When monoclinic Ag6STeBr2 in C2 is calculated with HSE06@PBE, the calculated direct band gap is 1.292 eV.

We ran PBE0@PBE on tetragonal indium gallium aluminum phosphide InGa3Al2P6 in P-4m2 and found that its calculated direct band gap is 2.779 eV.

As measured, LaScO3 (Pnma) has a band gap of 6.0 eV (onset of optical conductivity). When trigonal lanthanum scandium oxide LaScO3 in P3m1 is calculated with DFT (PBE), the calculated direct band gap is 3.821 eV.

When GaIn6P7 in R3m is calculated with HSE06 hybrid DFT, the calculated direct band gap is 1.323 eV.

When Pb2HfTiO6 in Fm-3m (+2.25% biaxial strain in the (001) plane) is calculated with r2SCAN meta-GGA, the calculated direct band gap is 2.733 eV.

Measurements on In0.5Al0.5P (zincblende random alloy, F-43m) find a smallest direct gap of 2.6 eV (film, low-temperature optical absorption). When CuPt-ordered InAlP2 in R3m (at 0.5 GPa) is calculated with HSE06@PBE, the calculated direct band gap is 2.435 eV.

We ran HSE06+SOC on TiC in P63mc (on the lattice of SnC) and found that its calculated direct band gap is 1.894 eV.

Measurements on HfO2 (phase not stated) find a smallest direct gap of 5.9 eV. When rutile HfO2 in P4_2/mnm is calculated with vdW-DF-cx, the calculated direct band gap is 3.909 eV.

Experiment gives Bi2O3 (P-421c) a band gap of 2.58 eV (β, tetragonal). We ran PW91 on beta-Bi2O3 and found that its calculated direct band gap is 1.655 eV.

We ran rev-vdW-DF2 on trigonal ZrHf2SSe5 in P3m1 (+1.5% biaxial strain in the (0001) plane) and found that its calculated direct band gap is 0.825 eV.

We ran DFT (PBEsol) on tetragonal strontium zirconium tin oxide Sr2ZrSnO6 in P4/mmm and found that its calculated direct band gap is 2.675 eV.

When monoclinic indium gallium aluminum arsenide In2Ga3AlAs6 in Cm (+1.5% biaxial strain in the (001) plane, other dimensions held) is calculated with HSE06 hybrid DFT, the calculated direct band gap is 0.811 eV.

When monoclinic Ge3Si3N8 in Pm (+0.8% biaxial strain in the (001) plane) is calculated with HSE06@PBE, the calculated direct band gap is 4.881 eV.

Experiment gives unstrained SrTiO3 (cubic perovskite, Pm-3m) a smallest direct gap of 3.77 eV (single crystal, 300 K, spectroscopic ellipsometry). When tetragonal strontium titanium oxide SrTiO3 in P4mm (+1.6% biaxial strain in the (001) plane, other dimensions held) is calculated with GW (G0W0 from LDA), the calculated direct band gap is 3.805 eV.

When W2S3Se in Pmm2 is calculated with HSE06@PBE, the calculated direct band gap is 1.722 eV.

We ran r2SCAN meta-GGA on orthorhombic Pb4SSe2Te in Pmm2 and found that its calculated direct band gap is 0.404 eV.

When tetragonal SnGeO4 in P-42_1m is calculated with HSE06@PBE, the calculated direct band gap is 2.784 eV.

When a 2D slab of BiAsSeTe2 is calculated with PBE0@PBE, the calculated direct band gap is 1.903 eV.

We ran HSE06 hybrid DFT on a 2D slab of hafnium selenide HfSe2 (+2% biaxial strain in its plane) and found that its calculated direct band gap is 2.316 eV.

When Al3GaS6 in R3 is calculated with GW (G0W0 from PBE), the calculated direct band gap is 3.108 eV.

When RbF (rock salt, Fm-3m) is measured, the band gap is 10.3 eV (mostly low-temperature values). When hexagonal rubidium fluoride RbF in P6_3/mmc is calculated with HSE06@PBE, the calculated direct band gap is 6.840 eV.

When cubic Al4SbAs3 in P-43m (-3% uniaxial strain along [001]) is calculated with HSE06 hybrid DFT, the calculated direct band gap is 1.271 eV.

When Na2TaNbO6 in Amm2 is calculated with revPBE, the calculated direct band gap is 3.571 eV.

When tetragonal Ti2La3N3O4 in I-4m2 (-4.5% biaxial strain in the (001) plane) is calculated with LAK, the calculated direct band gap is 1.737 eV.